With HSE06, we obtain for CdHg3H4Br4 in P1 a calculated band gap of 2.7 eV.
With r2SCAN0, we obtain for CsPbSbBr₆ in P312 a calculated band gap of 4.4 eV.
Calculations on VNbRh₆ in P4/mmm with HSEsol yield a calculated band gap of 0.0 eV.
With HSE06, we obtain for Y₂ZrO₃ in I4/mmm (using the Y₂ZrN₃ cell parameters) a calculated band gap of 0.0 eV.
Calculations on ZrIrNiSi₂ in I4̄m2 with PBEsol+DMFT yield a calculated band gap of 0.0 eV.
Calculations on 3R-MoSe2 in R3m (+1.5% uniaxial strain along [11-20]) with HSE06+D3(BJ) yield a calculated band gap of 1.4 eV. In the lab, MoSe2 (3-layer polytype, R3m) shows an optical gap of 1.4 eV (nanostructure, 2 layers, 4 K, photoluminescence).
Calculations on TiSnPtS₆ in R3 (P = 4 GPa) with r2SCAN+D3(BJ) yield a calculated band gap of 0.3 eV.
Calculations on InGaNAs in Pmc21 with PBEsol yield a calculated band gap of 0.0 eV.